Ag$_2$InBS$_4$ (I$\bar{4}$, tetragonal), temperature: 300 by HSE06 → c-axis lattice thermal conductivity at 300 K from the Boltzmann transport equation with HSE06 0.69 W/(m K)
beryllium telluride (BeTe) (F$\bar{4}$3m, cubic), temperature: 300 by HSE06 → c-axis lattice thermal conductivity at 300 K from the Boltzmann transport equation with HSE06 87.10 W/(m K)
ordered Mg$_{0.8}$Hg$_{0.2}$S (Cmc2$_1$, orthorhombic), temperature: 300 by HSE06 → c-axis lattice thermal conductivity at 300 K from the Boltzmann transport equation with HSE06 6.01 W/(m K), HSE06 isotope effect P = κ$_{pure}$/κ$_{nat}$ − 1 on the lattice thermal conductivity at 300 K 2.55 %
lanthanum diselenide (LaSe$_2$) (P2$_1$/c, monoclinic), temperature: 300 by HSE06 → c-axis lattice thermal conductivity at 300 K from the Boltzmann transport equation with HSE06 2.11 W/(m K)
sulvanite copper niobium selenide (P$\bar{4}$3m, cubic), temperature: 300 by HSE06 → c-axis lattice thermal conductivity at 300 K from the Boltzmann transport equation with HSE06 4.51 W/(m K)
AgCuZnSiTe$_4$ (I$\bar{4}$, tetragonal), temperature: 300 by HSE06 → c-axis lattice thermal conductivity at 300 K from the Boltzmann transport equation with HSE06 2.92 W/(m K)
ZnBe2Te3 (Imm2), temperature: 300 by HSE06 → c-axis lattice thermal conductivity at 300 K from the Boltzmann transport equation with HSE06 20.28 W/(m K)
ordered Mg$_{0.2}$Zn$_{0.8}$Te (I$\bar{4}$, tetragonal), temperature: 300 by HSE06 → c-axis lattice thermal conductivity at 300 K from the Boltzmann transport equation with HSE06 14.28 W/(m K)
La$_2$Pd$_2$O$_7$ (Fd$\bar{3}$m, cubic), temperature: 300 by HSE06 → c-axis lattice thermal conductivity at 300 K from the Boltzmann transport equation with HSE06 9.12 W/(m K)
rocksaline MgMoN$_2$, temperature: 300 by HSE06 → c-axis lattice thermal conductivity at 300 K from the Boltzmann transport equation with HSE06 31.83 W/(m K)
potassium barium orthophosphate (KBaPO$_4$) (Pnma, orthorhombic), temperature: 300 by HSE06 → c-axis lattice thermal conductivity at 300 K from the Boltzmann transport equation with HSE06 0.76 W/(m K)
Hg$_2$CdS$_3$ (Cc, monoclinic), temperature: 300 by HSE06 → c-axis lattice thermal conductivity at 300 K from the Boltzmann transport equation with HSE06 1.24 W/(m K)
Nd$_2$MgNiO$_6$ (P2$_1$/c, monoclinic), temperature: 300 by HSE06 → c-axis lattice thermal conductivity at 300 K from the Boltzmann transport equation with HSE06 5.38 W/(m K)
YSbO$_4$ (P2$_1$/c, monoclinic), temperature: 300 by HSE06 → c-axis lattice thermal conductivity at 300 K from the Boltzmann transport equation with HSE06 7.29 W/(m K)
CaTe$_3$O$_8$ (C2/c, monoclinic), temperature: 300 by HSE06 → c-axis lattice thermal conductivity at 300 K from the Boltzmann transport equation with HSE06 5.54 W/(m K)
Ga$_2$SnTe (I$\bar{4}$2d, tetragonal), temperature: 300 by HSE06 → c-axis lattice thermal conductivity at 300 K from the Boltzmann transport equation with HSE06 7.67 W/(m K)
MgZnS2 (Pna21), temperature: 300, grain: 20 by HSE06 → c-axis lattice thermal conductivity at 300 K from the Boltzmann transport equation with HSE06 13.25 W/(m K)
Be$_2$PbGeAs$_4$ (I$\bar{4}$, tetragonal), temperature: 300 by HSE06 → c-axis lattice thermal conductivity at 300 K from the Boltzmann transport equation with HSE06 18.74 W/(m K)
Ag$_2$ZnSiTe$_4$ (I$\bar{4}$, tetragonal), temperature: 300 by HSE06 → c-axis lattice thermal conductivity at 300 K from the Boltzmann transport equation with HSE06 1.38 W/(m K)
yttrium vanadate (YVO$_4$) (I4$_1$/amd, tetragonal), temperature: 300 by HSE06 → c-axis lattice thermal conductivity at 300 K from the Boltzmann transport equation with HSE06 11.41 W/(m K) [measured: thermal conductivity = 12.1 W/(m K) (along c, 295 K, quasi-one-dimensional flash method)]
CsAgThS3 (Cmcm), temperature: 300 by HSE06 → c-axis lattice thermal conductivity at 300 K from the Boltzmann transport equation with HSE06 1.46 W/(m K)
ZnBeTe$_2$ (I$\bar{4}$2d, tetragonal), temperature: 300 by HSE06 → c-axis lattice thermal conductivity at 300 K from the Boltzmann transport equation with HSE06 15.46 W/(m K)
Ga$_5$P$_3$Te$_3$ (Cm, monoclinic), temperature: 300, grain: 20 by HSE06 → c-axis lattice thermal conductivity at 300 K from the Boltzmann transport equation with HSE06 8.85 W/(m K)
Au$_2$SnF$_8$ (P$\bar{1}$, triclinic), temperature: 300 by HSE06+D3 → c-axis lattice thermal conductivity at 300 K from the Boltzmann transport equation with HSE06 1.40 W/(m K)